Simulation summary

Task: estimate the r²SCAN result for Ni5Al2 in #66.
Answer: average volume per atom 11.5 Å^3/atom

Task: estimate the r²SCAN result for Sc4MgCu in #123.
Answer: average volume per atom 21.9 Å^3/atom

Task: estimate the r2SCAN+rVV10 result for CsCdAsSe3 in #14.
Answer: average volume per atom 32.4 Å^3/atom
As measured, it has a volume of 32.15 Å³/atom (296 K, diffraction).

Task: estimate the r2SCAN+rVV10 result for La6P2NSe3 in C2/m.
Answer: average volume per atom 26.2 Å^3/atom

Task: estimate the r²SCAN result for Sr2LaPd in #63.
Answer: average volume per atom 37.9 Å^3/atom

Task: estimate the r²SCAN result for Zr6C5N in #12.
Answer: average volume per atom 12.9 Å^3/atom

Task: estimate the r²SCAN result for Rh2NiAl in #123.
Answer: average volume per atom 12.8 Å^3/atom

Task: estimate the r²SCAN result for Ca2NiGa2 in C2/m.
Answer: average volume per atom 21.8 Å^3/atom

Task: estimate the r2SCAN+rVV10 result for CsYCu2Sb2 in P-3m1.
Answer: average volume per atom 27.4 Å^3/atom

Task: estimate the r²SCAN result for Ba3Zn8Ga3 in #12.
Answer: average volume per atom 22.5 Å^3/atom

Task: estimate the r²SCAN result for Bi14WO24 in P1.
Answer: average volume per atom 17.1 Å^3/atom

Q: What does r²SCAN give for Mg4GaSn2 in #1?
A: The average volume per atom is 23.1 Å^3/atom.

Q: What does r²SCAN give for ordered Mg0.5Zn0.5 in #63?
A: The average volume per atom is 17.7 Å^3/atom.

Task: estimate the r²SCAN result for Li3CdSi in #63.
Answer: average volume per atom 15.8 Å^3/atom

Q: What does r²SCAN give for CaCu2Ge2 in #139?
A: The average volume per atom is 17.2 Å^3/atom.

Q: What does r2SCAN+U give for Mn6O11F in #1?
A: The average volume per atom is 9.5 Å^3/atom.